Calculated properties

* delta-niobium nitride: DFT-PBE elastic tensor component C<sub>44</sub> 73.68 GPa; vs experimental value: C44 = 117 GPa (295 K, neutron scattering)
* ordered Si<sub>0.5</sub>Ge<sub>0.5</sub> in I-4m2: DFT (r2SCAN) formation energy per atom 0.0 eV/atom
* magnesium gold germanide Mg<sub>2</sub>AuGe in F-43m: PET-OMat-S (machine-learned potential) formation energy per atom -0.1 eV/atom
* HfZrTi2O8 in Amm2: DFT-PBEsol (remark: doubtful) harmonic average of the effective mass of holes over crystal directions 1.154 m₀
* Zn4SnSiO8 in I-4: DFT (r2SCAN) formation energy per atom -1.9 eV/atom
* intermetallic Fe<sub>3</sub>PtNi<sub>8</sub> in Pmmm: DFT-PBEsol total magnetic moment per atom 1.1 μB per atom
* intermetallic SnAg<sub>2</sub>Cd in Fm-3m, at 12 GPa: DFT-PBE electronic density of states near the Fermi level (within about 0.2 eV) 0.313 states/eV per atom
* ordered Hg<sub>0.5</sub>Cd<sub>0.5</sub>Se in P6<sub>3</sub>mc: Stillinger-Weber (force field) bulk modulus K 53 GPa
* NbSiC<sub>2</sub> in P6<sub>3</sub>mc, at 10 GPa: DFT (r2SCAN) electronic density of states near the Fermi level (within about 0.2 eV) 0.373 states/eV per atom
* ordered GaSe<sub>0.5</sub>S<sub>0.5</sub> in P-6m2, at 2 GPa: PBE+D3(BJ) atomic volume 22 Å^3/atom
* WSSe in P-6m2, -0.8% biaxial strain in the (0001) plane: GFN1-xTB (tight binding) lowest optical phonon frequency at Γ (imaginary shown as negative) 16.91 cm-1
* Na<sub>4</sub>P<sub>3</sub>Br<sub>3</sub> in Imm2: DFT-PBE atomic volume 39 Å^3/atom
* chromium iron aluminum germanide CrFeAl<sub>2</sub>Ge<sub>2</sub> in P-4m2, +1% biaxial strain in the (100) plane: TPSS electronic density of states near the Fermi level (within about 0.2 eV) 0.393 states/eV per atom, spin polarisation in the vicinity of the Fermi level -32.07 %, maximum spin magnetic moment on a single atom 1.842 Bohr magnetons
* Zr2O3S in Pmm2, -1% biaxial strain in the (001) plane: DFT-PBE (remark: doubtful) harmonic average of the effective mass of holes over crystal directions 1.324 m₀
* gallium nitride: GW (G₀W₀@PBE) calculated electronic band gap 2.8 eV; vs experimental value: band gap = 3.45 eV (hexagonal)
* O6 Pb2 S1 Se1 in No. 6: DFT-PBEsol shortest Pb–X distance (X in the first shell) 2.525 Å, maximum first-shell Pb–neighbour separation r<sub>max</sub> 3.002 Å